Computed values

PbZnO3 (space group No. 155), R32 ordering, 57% unlike pairs / r2SCAN / volume: 12 Å³/atom
Ni6PdCo2Fe3 (space group No. 25) / HSE12s (remark: doubtful: the cell isn't fully relaxed) / density of states within about 0.4 eV of the Fermi level: 0.333 states/eV per atom / spin polarisation near the Fermi level: -32.62 % / largest spin moment on one atom: 3.640 μB
NaAlSi (space group P4/nmm), +1% biaxial strain in the (001) plane / PBEsol / calculated band gap: 0.0 eV; vs measured: unstrained NaAlSi (P4/nmm): band gap 0 eV (a metal, no gap)
Np2Te5 (space group No. 137) / PBEsol / lattice constant a: 5.933 Å / lattice constant c: 10.97 Å / density: 9.563 g/cm³ / mean distance to the nearest neighbour: 2.993 Å / shortest distance from Te to its first shell of neighbours: 2.897 Å / longest distance from Te to its first shell of neighbours: 3.353 Å